Ni3V2O8 [Cmce, no. 64]
functional: BLYP
net magnetic moment μ: 0.15 μ_B/atom

CeB6 [Pm-3m, no. 221]
functional: PBE+D3
average volume per atom: 9.7 A^3/atom
measured: volume 10.12 Å³/atom (165 K, diffraction)

KV2O4(IO3)3 [Ima2]
functional: BEEF-vdW
theoretical E_g (direct): 1.71 eV

huntite-type GdFe3(BO3)4
functional: vdW-DF-cx
E_form: -2.17 eV atom⁻¹

VOCl [Pmmn, no. 59]
functional: MS2
average volume per atom: 17.6 A^3/atom
measured: volume 16.44 Å³/atom (diffraction)

Cu2ZnGeSe4 [I-4]
functional: SCAN
E_form: -0.39 eV atom⁻¹

orthorhombic LaGaO3
functional: r²SCAN
E_form: -2.97 eV atom⁻¹

hcp Tb [P63/mmc]
functional: vdW-DF3-opt2
average volume per atom: 30.7 A^3/atom
measured: volume 31.97 Å³/atom (diffraction)

HoN [Fm-3m, no. 225]
functional: B3LYP
remark: 4f levels left out
theoretical band-gap energy: 1.42 eV
measured: HoN (Fm-3m): smallest direct gap 1.48 eV (film, optical spectroscopy)

Pd [Fm-3m, no. 225]
functional: r²SCAN+rVV10
longitudinal sound speed c_l: 4.83 km/s
speed of sound (shear): 2.28 km/s
characteristic Debye temperature Θ: 309 K
measured: longitudinal speed of sound 4.64 km/s (cubic, 0 K), transverse speed of sound 1932 m/s (polycrystal, 293 K), Debye temperature 274 K (low-temperature value)

M'-YTaO4 [P2/c]
functional: HSEsol
average volume per atom: 11.9 A^3/atom
measured: volume 12.22 Å³/atom (diffraction)

Nowotny–Juza LiCdP
functional: r²SCAN0
average volume per atom: 18.6 A^3/atom

spinel Er2CdS4, structure relaxed at the r²SCAN level
functional: G0W0@PBE
remark: 4f levels left out
theoretical E_g (direct): 2.42 eV
measured: optical gap 1.8 eV (spinel, approximate, optical absorption)

sperrylite (PtAs2)
functional: revPBE+D3
K_0: 159 GPa
measured: bulk modulus 224 GPa (cubic pyrite, powder, synchrotron X-ray diffraction in diamond anvil cell)

beta-HfB2O5
functional: HSE06
theoretical band-gap energy: 6.30 eV

orthorhombic LaFeO3 [Pnma], on the r2SCAN+U structure
functional: PBE0
theoretical E_g (direct): 4.41 eV